DFT results

compound; symmetry; measured; functional; volume [Å³/atom]
HInO5Se; P-1; -; DFT (r2SCAN); 13.4
cesium palladium platinum sulfide Cs2PdPt2S4; Cmcm; -; r2SCAN+rVV10; 26.1
intermetallic CsPd3Bi2; R-3m; -; r2SCAN+rVV10; 28.0
antiperovskite InNSc3; -; volume 17.60 Å³/atom (diffraction); DFT (r2SCAN); 17.7
Tb5Ni2Pb; I4/mcm; -; DFT (r2SCAN); 24.8
Na2BiTaO6; R3; -; r2SCAN+rVV10; 12.3
SeSiTh; Imm2; -; hybrid DFT (HSE06); 23.5
ordered Sn0.5Ge0.5S; P21/m; -; rev-vdW-DF2; 22.9
PbNbS2; P-3m1; -; DFT (r2SCAN); 22.3
CGd2I; R-3m; -; DFT (r2SCAN); 23.8
holmium technetium silicide HoTcSi; Pnma; -; DFT (r2SCAN); 18.0
Ba2IP7; P21/m; -; r2SCAN+rVV10; 28.6